crystal, space group, system, functional, remark, result, measured
"CuScO2, doped with 10^20 cm⁻³ Mg and 10^17.4 cm⁻³ Ag, grown at 1100 °C with anion share 0.45 and copper share 1 and 10^−0.5 bar of hydrogen", -, -, HSE06 defect energies in mass-action equilibrium, "hydrogen from H2 or its compound with the anion, whichever gives it the lower chemical potential", supersaturation -0.0336 eV, -
"1.4 µm of Al4AsSb3, doped to 2.2e16 cm⁻³", -, -, PBE phonon scattering with HSE06-matched bands in an energy-diffusion equation, -, electrons' drift velocity at breakdown 0.557 10⁷ cm/s, -
orthorhombic samarium trifluoride, -, -, r2SCAN meta-GGA, -, formation energy -4.5 eV/atom, "formation enthalpy -1669 kJ/mol (298.15 K, calorimetry)"
Cl1 Ga1 Te1, Pnnm, -, vdW-DF-cx, -, computed least direct gap 2.09 eV, -
YAu2, I4/mmm, (112) surface, r²SCAN+rVV10, -, work function 3.3 eV, -
mercury uranium oxide (HgUO4), Cmmm, -, r²SCAN+rVV10, -, bulk modulus 86 GPa, -
indium tin fluoride (InSnF3), R-3, -, "r²SCAN, averaged at 300 K", -, mean hole mass 4.46 mₑ, -
+2%-strained surface with H-Si-O-Si(CH2)(O)-F dimer units, -, -, DFT (PBE), -, strain and crowding energy 1.15 eV per dimer; ionisation energy 5.26 eV, -
cesium iridium phosphide (CsIr2P2), I4/mmm, (0 0 1) face, DFT (PBE), -, surface energy 0.2 J/m2, -
potassium indium oxide (KInO2), R-3m, -, r2SCAN meta-GGA, -, magnetic moment 0.0 μB/atom, -
δ′-dititanium nitride, -, -, r2SCAN meta-GGA, -, computed band gap 0.0 eV, -
Po2 Pt1(0001) surface, P-3m1, -, r²SCAN+rVV10, -, surface energy 0.3 J/m2, -
As1 I1 La4 O4, Cmmm, -, r²SCAN+rVV10, -, computed band gap 1.9 eV, -
Ba1 S3 Se1 Zr2, I4/mmm, -, r²SCAN+rVV10, -, magnetic moment 0.0 μB/atom, -
C1 N1 V2, R-3m, -, r²SCAN+rVV10, -, computed band gap 0.0 eV, -
intermetallic LiPt4Ga3, P4/mmm, -, DFT (PBE), -, computed band gap 0.0 eV, -